Within DFT (PBEsol), AuAg2Te2 (space group C2/m) (+1.2% biaxial strain in the (010) plane) is found to have a V/N of 23.6 Å3/atom. Within DFT (PBEsol), rhombohedral BeCd4STe4 (space group R3m) is found to have a Hill shear modulus of 16.47 GPa, an aggregate Young's modulus Y (VRH) of 44.19 GPa, an elastic modulus C11 of 68.70 GPa, an elastic modulus C12 of 32.93 GPa and an elastic modulus C13 of 32.31 GPa. Within optB88-vdW, tetragonal GeGa2S4 (space group I-4m2) (remark: doubtful: it includes the strain energy of another functional's geometry) is found to have a ΔEf of -0.47 eV atom⁻¹. NiAg7 (space group I4/mmm) was studied in optB86b-vdW, where its computed band gap equals 0.00 eV. triclinic MgAs4O8 (space group P-1) was studied in r²SCANh, where its computed band gap equals 2.43 eV. Within DFT (PBEsol), η-AuSn4 (space group Ccce) (+3% uniaxial strain along [010]) is found to have a V/N of 25.1 Å3/atom. Experimentally, unstrained AuSn4 (Aea2) has a volume of 24.84 Å³/atom (diffraction). monoclinic benzene (C6H6) (+3% biaxial (001) strain at constant perpendicular cell length) was studied in HSE06+BSE, where its Eb (lowest direct exciton) equals 2.382 eV and its n_BSE(589 nm) equals 1.844. monoclinic ordered AlP0.6As0.4 (space group C2) was studied in DFT (PBEsol), where its polycrystalline longitudinal elastic wave velocity vl equals 6.874 km s⁻¹, its transverse wave speed cT in a polycrystalline solid equals 3.839 km s⁻¹ and its Debye temperature derived from elastic moduli equals 458.3 K. Within DFT (PBEsol), tetragonal MgGeS2 (space group P4/mmm) is found to have an elastic modulus C44 of 36.31 GPa, a ν (Hill average) of 0.226, a polycrystalline longitudinal elastic wave velocity vl of 6.223 km s⁻¹, a transverse wave speed cT in a polycrystalline solid of 3.702 km s⁻¹ and a Debye temperature derived from elastic moduli of 463.5 K. Within optB88-vdW, monoclinic InPS (space group C2/m) is found to have a me* of 0.23 m_0. monoclinic Li3SbO4 (space group C2/m) was studied in DFT (PBEsol) (remark: without LO-TO splitting), where its highest Γ-point phonon frequency equals 685 cm-1. Within GW (G₀W₀@r²SCAN), trigonal Sr3Y2MoO9 (strontium yttrium molybdenum oxide) (space group P-3m1) (lattice parameters set to Ba3Y2MoO9 values) is found to have a computed band gap of 3.55 eV.